In3AlP2As2 (P3m1) | HSE | theoretical band gap 1.17 eV
C10H24P2O4 (C2/m), pressure: 2 GPa | HSE06+D3(BJ) | theoretical band gap 4.83 eV
diyttrium triselenide (P-3m1) | QSGW | theoretical band gap 2.22 eV
Y6As2SbBi3 (C2/m), uniaxial [100] strain of -3% | AM05 | theoretical band gap 0.00 eV
Pb8S3Se4Te (P4/mmm) | HSE | theoretical band gap 0.50 eV
GaB4As3PSb (P1), -1% (100) biaxial strain | TM | theoretical band gap 0.82 eV
Y4S3O4 (Amm2), pressure: 3 GPa | vdW-DF-cx | theoretical band gap 2.14 eV
Mo2AlN (molybdenum aluminum nitride) (P63/mmc) | AM05 | theoretical band gap 0.00 eV
Cs2NaYbCl6 (cesium sodium ytterbium chloride) (Fm-3m) | HSE (remark: doubtful: two programs disagree under PBEsol; 4f levels left out) | theoretical band gap 6.78 eV [measured: Cs2NaYbCl6 (Fm-3m): optical gap 4.12 eV (nanostructure, UV-vis absorption)]
Ni-Ag-Cu-Ir compound NiAg2Cu2Ir2 (P1), Cm ordering, 46% unlike pairs | r2SCAN+rVV10 | theoretical band gap 0.00 eV
Lu2ScAlO6 (lutetium scandium aluminum oxide) (C2/m), uniaxial [010] strain of +1.5% | N12 | theoretical band gap 3.98 eV
Pb4CdTe5 (C2/m) | r2SCANh | theoretical band gap 0.88 eV
Zn2Ge2PAs3 (P1), uniaxial [100] strain of +2% | AM05 | theoretical band gap 0.00 eV
PbGe2SeTe2 (Cm) | mBJ | theoretical band gap 0.70 eV
SrCu6F8 (strontium copper fluoride) (R-3), +0.75% (0001) biaxial strain | GW (G₀W₀@PBEsol) | theoretical band gap 1.37 eV
InSnGaF6 (P3) | HSE | theoretical band gap 4.05 eV
PbH4 (lead hydride) (C2/c) | rev-vdW-DF2 | theoretical band gap 3.67 eV
BNH2 (P43212) | rVV10 | theoretical band gap 4.74 eV
Hf-Mo-Co compound Hf5MoCo4 (P4/mmm), [100], [001] shear strain component = +1.5% | PBEsol+DMFT | theoretical band gap 0.00 eV
Zn2AsN3 (Cmc21) | HSE | theoretical band gap 3.00 eV
Sn3Si4Ge7 (R3m), R3m ordering, 29% unlike pairs | r²SCAN | theoretical band gap 0.00 eV
Ca4SeTe3 (Cmmm) | DSH | theoretical band gap 2.62 eV
CdHg3STe3 (Amm2), using the MgHg3STe3 cell parameters | GGA-PBEsol | theoretical band gap 0.00 eV
thiourea (CH4N2S) phase VI (Pnma), at 4 GPa | HSE06+D3 | theoretical band gap 4.13 eV